3R-TaSe2: theory against experiment

### Lattice constant c
| source | value | notes |
|---|---|---|
| measured | 19.177 Å | 3R |
| measured | 19.1 Å | 3R |
| PBE+D3(BJ) | 18.81 Å | calculated |
| r2SCAN+D3(BJ) | 19.3 Å | calculated |

### Lattice constant a
| source | value | notes |
|---|---|---|
| measured | 3.437 Å | 3R |
| measured | 3.428 Å | 3R |
| r2SCAN+D3(BJ) | 3.447 Å | calculated |
| PBE+D3(BJ) | 3.425 Å | calculated |

### Band gap
| source | value | notes |
|---|---|---|
| measured | 0 eV | a metal, no gap |
| BEEF-vdW | 0.00 eV | calculated |
| LDA | 0.00 eV | calculated |
| SCAN+rVV10 | 0.00 eV | calculated |
| HSE06+D3(BJ) | 0.00 eV | calculated |
| optB86b-vdW | 0.00 eV | calculated |
| LDA (VWN) | 0.00 eV | calculated |
| optB88-vdW | 0.00 eV | calculated |
| vdW-DF2 | 0.00 eV | calculated |
| r2SCAN+D4 | 0.20 eV | calculated |
| vdW-DF3-opt2 | 0.00 eV | calculated |
| SCAN | 0.00 eV | calculated |
| r²SCAN | 0.00 eV | calculated |
| HSE | 0.45 eV | calculated |
| GGA-PBEsol | 0.00 eV | calculated |

### Density
| source | value | notes |
|---|---|---|
| measured | 8.6 g/cm³ | 3R |
| r2SCAN+D4 | 8.27 g/cm³ | calculated |
| PBE+D3(BJ) | 8.836 g/cm³ | calculated |
| optB86b-vdW | 8.53 g/cm³ | calculated |
| r2SCAN+rVV10 | 8.39 g/cm³ | calculated |
| r2SCAN+D3(BJ) | 8.497 g/cm³ | calculated |
| rev-vdW-DF2 | 8.53 g/cm³ | calculated |